Computed values

formula	space group	system	theory	remark	magnetic moment [Bohr magnetons per atom]	experiment
Ca₂Eu₂As₂O	Cmm2	2 + 2 superlattice	HSE06	-	2.00	-
IrFe₂Co₂Ni	P2₁	2 + 2 superlattice	LDA	-	1.18	-
Ru₂CoNi₂Al₃	R3m	-	PBEsol	-	0.31	-
TiNbCo4	Pmma	2 + 2 superlattice	vdW-DF-cx	-	0.23	-
Cs₂NiRhS₄	P2/c	2 + 2 superlattice	HISS	-	0.12	-
VSnO4	Cmmm	1 + 1 superlattice	LDA	-	0.17	-
UBiTe	P4/nmm	-	r2SCAN	-	0.94	saturation moment per atom 0.7333 μB (single crystal, along c, 2 K, VSM magnetisation against field)
Co₂PtNi₃	Amm2	-	r2SCAN	-	1.05	-
FeCo₄	I4/m	-	PBEsol	-	1.77	Fe0.2Co0.8 (alloy): saturation moment per atom 1.95 μB
Co₂Cu₃Pd₃	Pmmm	1 + 1 superlattice	HSE06	doubtful: it relaxed to a cell whose proportions differ from the given one's by over 8%	0.61	-
MgNbCo₂	Fm3̄m	-	HSE03	-	0.69	-
Sr₂VO₃	P3̄m1	-	HSE06	not the ground state	0.50	-